V₃(PO₄)₂ (P2₁/c, monoclinic); DFT-HSE06; electronic permittivity 2.94; refractive index 1.71; birefringence 0.036; reflectance below the gap 0.069; electronic polarisability 15.7 Å³ per formula unit
CuPtRhS₄ (Imma, orthorhombic); DFT-HSE06; electronic permittivity 11.5; refractive index 3.40; birefringence 0.079; reflectance below the gap 0.297; electronic polarisability 22.5 Å³ per formula unit
GaAl₂N₃ (Cm, monoclinic); DFT-r2SCAN; electronic permittivity 4.56; ionic permittivity 4.12; refractive index 2.14; birefringence 0.039; reflectance below the gap 0.131; electronic polarisability 8.35 Å³ per formula unit [lab value: GaAl2N3 (alloy, P63mc): refractive index = 2.174 (film, in the basal plane, prism coupling at 632.8 nm)]
HoAl3(BO3)4 (R32); DFT-HSE06; electronic permittivity 3.01; refractive index 1.74; birefringence 0.072; reflectance below the gap 0.072; electronic polarisability 17.2 Å³ per formula unit